| Formula | Symmetry | Case | Method | Remark | Result | measured |
|---|---|---|---|---|---|---|
| WSnS₄ | No. 187 | - | PBE+D3(BJ) | - | volume 19.5 Å^3/atom | - |
| NiAl2 | Cmcm | - | LAK | - | DOS within ~0.2 eV of EF 0.379 states/eV per atom | - |
| SnTe | P63/mmc | started as NiAs type | r2SCAN meta-GGA | - | volume 33.0 Å^3/atom | SnTe (Fm-3m): volume 31.45 Å³/atom (diffraction) |
| ordered HfSnS₃.₅Se₀.₅ | No. 8 | +2% axial strain in the [001] direction | r2SCAN meta-GGA | - | unit-cell edge length a 12.83 Å; cell length b 7.360 Å; cell length c 7.506 Å; ρ 5.157 g/cc; nearest-neighbor distance averaged over all atoms 2.563 Å; minimum distance from S to its nearest neighbors 2.518 Å | - |
| Si11C | Cm | +3% shear strain between [010] and [001] | PET-OMat-S (machine-learned potential) | - | strain-induced change in total energy 2.846 meV atom⁻¹; shear stress σs 1.642 GPa | - |
| B1 PbS | - | - | DFT (PBEsol) | without LO-TO splitting | ω_max(Γ) 62 cm⁻¹ | highest zone-centre phonon 65.04 cm⁻¹ (300 K, zone-centre TO phonon) |
| ordered InSbS₁.₅Te₁.₅ | No. 8 | - | LAK | - | conduction-band effective mass 0.32 m_0 | - |
| In₂O₃ | No. 61 | - | DFT (PBE) | - | first-shell O bond distance (max.) 2.307 Å | - |
| AuInV4Se8 | F-43m | - | MACE-MPA-0 (machine-learned potential) | - | GH 13.38 GPa; E_VRH 37.59 GPa; elastic modulus C11 76.91 GPa; elastic modulus C12 60.03 GPa; elastic modulus C44 18.22 GPa | - |
| SnMgO₂ | No. 129 | - | DFT-LDA | - | heat of formation -1.83 eV per atom | - |
| ordered In₀.₅Ga₀.₅Sb | No. 156 | - | r2SCAN+D4 | - | heat of formation -0.18 eV per atom | - |
| zinc-blende GaN | No. 216 | - | GW (G₀W₀@PBE) | - | calculated band-gap energy 2.92 eV | band gap 3.23 eV (cubic, 300 K) |
| HfSeTe | - | two-dimensional crystal | r2SCAN meta-GGA | - | ionization energy 5.01 eV | - |
| CuMnO₂ | No. 2 | pressurized to 10 GPa | DFT (PBEsol) | - | first-shell O bond distance (max.) 1.913 Å; volume strain εV -7.753 % | - |
| A-type Gd₂O₃ | - | - | PBE0 | - | largest atomic spin magnetic moment 6.844 μ_B | - |
| RhCoAl₂ | No. 123 | - | DFT (PBE) | - | bulk modulus B0 186 GPa | - |